Calculated properties

1. Mg3O8V2Zn in R-3m, No. 166, -1.2% uniaxial strain along [0001]: DFT-HSE06 net spin moment 0.14 μB per atom
2. F3Mn in Pm-3m, No. 221, spins ferromagnetic: WC net spin moment 1.00 μB per atom
3. BaMn4P4Y in P4/mmm, No. 123, at 3 GPa: PBEsol+SOC net spin moment 0.53 μB per atom
4. Fe3NbO14Si2Sr3 in P321, No. 150, spins parallel: PBEsol+SOC net spin moment 0.65 μB per atom
5. Ca2CuF8 in C2/m, No. 12, +1% biaxial strain in the (010) plane: AM05 net spin moment 0.00 μB per atom
6. CrIr6Mo in P4/mmm, No. 123: DFT (LDA) net spin moment 0.23 μB per atom
7. Mn2Co3Ga in Cmmm: optPBE-vdW net spin moment 1.34 μB per atom
8. C12H11Cl3CoN6 in P-1, No. 2, at 1 GPa: SCAN0 net spin moment 0.09 μB per atom
9. B2FeMo2 in P4/mbm, No. 127, +1.6% biaxial strain in the (110) plane: mBEEF net spin moment 0.45 μB per atom
10. Mn3Fe3PtNi in P4mm: DFT-PBEsol net spin moment 0.71 μB per atom
11. AuMnZn6 in P4/mmm, No. 123, spins alternating (001) planes: DFT-r2SCAN net spin moment 0.00 μB per atom
12. FeO4Sb in I41md, No. 109, +2.4% biaxial strain in the (001) plane, other dimensions held: HSE03 net spin moment 0.00 μB per atom
13. Ag2Cr3S8Ta in R-3m, No. 166, spins 120° order: DFT-PBEsol net spin moment 0.00 μB per atom
14. CaMn2NbO6 in P1, No. 1: DFT-HSE06 net spin moment 0.10 μB per atom
15. L12 FePd3, spins alternating (110) planes: MS1 net spin moment 0.00 μB per atom [experiment: FePd3 (Cu3Au type, Pm-3m): saturation moment per atom = 1 μB (approximate value)]
16. MnN2Se2 in P-3m1, No. 164, +3% biaxial strain in the (0001) plane: rev-vdW-DF2 net spin moment 0.57 μB per atom
17. CaCoOS in Cmc21: DFT-PBEsol net spin moment 0.00 μB per atom
18. rutile O2V, +2.4% uniaxial strain along [110]: DFT-r2SCAN net spin moment 0.33 μB per atom
19. Mn2FeIr2CoGa2 in P-4m2: DFT-r2SCAN net spin moment 1.42 μB per atom
20. L10 NiPt, +4.5% shear strain between [001] and [100]: DFT-r2SCAN net spin moment 0.63 μB per atom [experiment: unstrained Ni0.5Pt0.5 (alloy, Fm-3m): saturation moment per atom = 0.22 μB (average moment per atom)]
21. Co2Pt in Cmcm, No. 63: DFT (LDA) net spin moment 1.26 μB per atom
22. AlFe4Hf5 in P4/mmm, No. 123: DFT-HSE06 net spin moment 0.14 μB per atom
23. Fe7Sn in I4/mmm, No. 139: TASK net spin moment 2.42 μB per atom
24. C2CuN2Se2 in C2/m, No. 12: r2SCAN+D3(BJ) net spin moment 0.10 μB per atom
25. As2AuU in P4/nmm, No. 129: DFT-PBEsol net spin moment 0.52 μB per atom
26. F2MnS6 in C2/m, No. 12, -3.6% biaxial strain in the (010) plane: DFT (LDA) net spin moment 0.56 μB per atom
27. Tl2LiMnH6 in P-3m1: DFT-r2SCAN net spin moment 0.20 μB per atom
28. FeHf3Rh2 in P4/mmm, No. 123: DFT-r2SCAN (remark: doubtful) net spin moment 0.22 μB per atom
29. Mn3Pd4In in I4/mmm: mBEEF (remark: not the ground state) net spin moment 1.72 μB per atom
30. Mn4Pd4Pt5 in I4/m: DFT-r2SCAN net spin moment 1.46 μB per atom
31. Co3Hf2Mn in R-3m, No. 166: DFT-PBEsol net spin moment 0.42 μB per atom
32. Mn3Ge in Pm-3m, +3% shear strain between [001] and [110]: DFT-r2SCAN net spin moment 2.31 μB per atom [experiment: unstrained Mn3Ge (D0_22, I4/mmm): saturation moment per atom = 0.23 μB (298 K, composition Mn3.4Ge)]